Calculated properties

formula	symmetry	system	method	remark	volume [Å³ per atom]	lab value
Cu2SnSiH12	P-1	-	GGA-PBEsol	-	9.4	-
Si	Ia-3	+3% uniaxial strain along [110]	HSE06 hybrid DFT	-	18.5	unstrained Si (Ia-3): volume = 18.26 Å³/atom (diffraction)
Al4 As5 In2 Sb1	P3m1, no. 156	-	rSCAN	-	25.7	-
C2 N2 Zn1	I-42d, no. 122	-	MACE-MPA-0+D3(BJ) (machine-learned potential)	doubtful: it relaxed to a cell whose proportions differ from the given one's by over 8%	19.6	-
Hf1 Rh5	Cmmm, no. 65	pressurized to 4 GPa	r2SCAN meta-GGA	-	14.4	-
Fe2ZnSi	P4/mmm	+3% uniaxial strain along [001]	GGA-PBEsol	-	11.1	-
Au1 Cu3 Sn4	C2/m, no. 12	ε_biax = -1.6% in the (100) plane	GGA-PBEsol	-	19.0	-
Ga1 In1 S3	P61, no. 169	pressurized to 3 GPa	PET-OMAD-S (machine-learned potential)	-	21.4	-
molybdenum iron boride (Mo2FeB2)	P4/mbm, no. 127	ε_biax = +0.8% in the (110) plane	SevenNet-l3i5 (machine-learned potential)	-	10.6	unstrained Mo2FeB2 (P4/mbm): volume = 10.60 Å³/atom (diffraction)
Ag2 Au1 Ni3 Pd3 Sn6	R3, no. 146	ε_biax = -2% in the (10-10) plane	HSE06 hybrid DFT	-	17.6	-
Bi1 Co1 Hf3	P21/m, no. 11	-	HSE06 hybrid DFT	-	20.8	-
Al12 V1	Im-3, no. 204	-	r2SCAN meta-GGA	-	16.4	-